Simulation summary

Formula	Symmetry	System	Theory	Remark	Result	expt.
La2PbSnO6	R3	-	MACE-MPA-0 (machine-learned potential)	-	incompressibility 101 GPa	-
MgCd2Te3	P3m1	neutral Cd vacancy (site 4 of 4), 36-atom cell	r2SCAN	-	avg. 1NN radial relaxation around the defect (+ outward, − inward) -0.192 Å; maximum host-atom displacement 0.209 Å	-
rhombohedral Ga2Al3P5	R3m	-	r2SCAN-L	-	theoretical E_gap 1.8 eV	-
orthorhombic NaSrRu2O6	Pmc21	neutral strontium vacancy, calculated in a cell of 40 atoms	HSE12	doubtful	total magnetization of the cell 22 Bohr magnetons	-
SrRu2O6	P-31m	-	r2SCAN0	doubtful	theoretical largest gap near EF 0.765 eV; theoretical HOMO-LUMO gap 0.765 eV	band gap = 0.4 eV (single crystal, 10 K, Ru L3 RIXS)
trigonal Mg3Cd3S4Te2	P3m1	-	HSE06	-	theoretical largest gap near EF 0.874 eV; theoretical HOMO-LUMO gap 0.874 eV	-
orthorhombic zirconium monogermanide	Pnma	aluminum substitutional on germanium, substituted fraction x = 1/16	PET-OMat-S (machine-learned potential)	-	substitutional energy 0.3 eV	-
orthorhombic YbAu3	Pmmn	-	HSE06	doubtful	density of states within about 0.2 eV of the Fermi energy 0.345 states/eV per atom	-
Rb2PdH4	I4/mmm	-	AM05	-	incompressibility 13 GPa	-
tetragonal Hg5Se2Te3(100) surface	I-4m2	film 9.0 angstroms in thickness	TM	doubtful: it includes the strain energy of another functional's geometry	specific surface energy 0.2 J m⁻²	-
orthorhombic TiSnSb	Fddd	-	r2SCAN+D3(BJ)-ATM	-	cell volume per atom 21 Å³ per atom	volume = 21.56 Å³/atom (diffraction)
tetragonal Ti2SiAs3	P-4m2	neutral silicon vacancy, 24-atom supercell, elemental reference states	r2SCAN	-	defect formation energy -0.3 eV	-
monoclinic PdPtSn	P21/m	-	PBEsol	-	cell volume per atom 17 Å³ per atom	-
monoclinic YScFe2CGe2	Cm	-	MACE-MPA-0 (machine-learned potential)	-	cell volume per atom 15 Å³ per atom	-
hexagonal potassium bismuthide(0001) surface	P63/mmc	film 21.7 angstroms in thickness	r2SCAN	-	IP 2.4 eV	-
Ti3NiAgAl	I4/mmm	-	HSE06	-	density of states within about 0.4 eV of the Fermi energy 0.713 states/eV per atom	-
tetragonal BaScZn2	P4/mmm	-	PBEsol	-	softest optical mode frequency at q = 0 (negative if unstable) 74.40 1/cm	-
hexagonal Ga3Bi(0001) surface	P63/mmc	film 9.2 angstroms in thickness	PBEsol	-	work function φ 4.0 eV	-
Cu2Al3	P-3m1	Ir substituting for Al (11-fold site), 1 in 18	PBEsol	-	density of states within about 0.4 eV of the Fermi energy 0.233 states/eV per atom	-
Na2InBiI6	R3	Si substituting for Bi, 1 in 4	SCAN+rVV10	doubtful: it includes the strain energy of another functional's geometry	substitutional energy 1.4 eV	-
SrAl	-	(11-20) film, about 9 Å thick, with Ga for the outermost Al	PBEsol	-	nearest-neighbor distance averaged over all atoms 2.926 Å; out-of-plane distance between the outermost atoms 6.823 Å; shortest interatomic distance between a substituted site and the remainder of the film 2.589 Å	-
monoclinic nickel pyrovanadate	C2/m	nitrogen substitutional on oxygen (2-fold site), substituted fraction x = 1/21	PBEsol+DMFT	-	largest long-lived d-shell local moment in the paramagnetic state 1.854 Bohr magnetons; maximum equal-time d-shell moment 1.900 Bohr magnetons	-
triclinic ferric chloride	P1	manganese substitutional on iron (site 1 of 2), substituted fraction x = 1/8	r2SCAN+D3(BJ)	doubtful: it includes the strain energy of another functional's geometry	substitutional energy -0.6 eV	-
Ba2HfTaO6	Fm-3m	K substituting for Ba, 1 in 8	r2SCAN+SOC	-	density of states within about 0.4 eV of the Fermi energy 0.173 states/eV per atom	-
orthorhombic Hf2Zr4FeSn2	Amm2	-	HSE06	-	formation energy per atom -0.3 eV/atom	-
Ru2ZnO6	P42/mnm	-	PBEsol	-	formation energy per atom -1.1 eV/atom	-
K2PdS2	Pbam	(100) surface, 13.6 Å film	HISS	-	theoretical E_gap 2.0 eV	-
trigonal MoVS3Se	P3m1	neutral sulfur vacancy (site 3 of 6), 36-atom supercell, elemental reference states	r2SCAN+D3(BJ)	-	defect formation energy 2.0 eV	-
tetragonal Cs2TeCl4Br2(100) surface	I4/mmm	film 15.1 angstroms in thickness	PET-OMat-S (machine-learned potential)	-	specific surface energy 0.1 J m⁻²	-
monoclinic In5Ga3Te2Se6	Cm	two-dimensional (2D) nanosheet, 2L	HSE12s+SOC	doubtful	electron affinity 4.1 eV	-
Heusler Rh2NiSn(110) surface	-	film 4.3 angstroms in thickness	PET-OMat-S (machine-learned potential)	-	specific surface energy 1.4 J m⁻²	-
HgGeSe	Pmn21	(110) surface, 13.3 Å film	HSE06	-	theoretical minimum direct energy gap 1.062 eV	-